CsErZnSe3 (Cmcm): theory against experiment

Volume. Calculations give 29.23 Å³/atom with rev-vdW-DF2, 30.04 Å³/atom with DFT-r2SCAN, 32.84 Å³/atom with RPBE, 29.09 Å³/atom with r2SCAN+rVV10, 29.54 Å³/atom with r2SCAN+D4, 30.41 Å³/atom with DFT-HSE06, 30.81 Å³/atom with DFT-PBE, 28.72 Å³/atom with DFT-PBEsol, 32.37 Å³/atom with revPBE, 32.16 Å³/atom with B3LYP, 27.35 Å³/atom with DFT (LDA), 30.35 Å³/atom with PBE0, 31.33 Å³/atom with BEEF-vdW and 29.61 Å³/atom with AM05. Experiment gives 29.45 Å³/atom (153 K, diffraction).

Density. Calculations give 5.73 g/cm³ with r2SCAN+rVV10, 5.55 g/cm³ with DFT-r2SCAN and 5.76 g/cm³ with HSEsol. Measurements give 5.66 g/cm³ (orthorhombic, 153 K, calculated from lattice parameters).

Band gap. Calculations give 2.49 eV with r2SCAN+U, with Er³⁺ and U = 5 eV, on the r2SCAN+rVV10 structure. In the lab it is 2.56 eV (optical gap, for the face normal to the 10.9 Å axis, at an unstated temperature, by optical absorption, on a single crystal).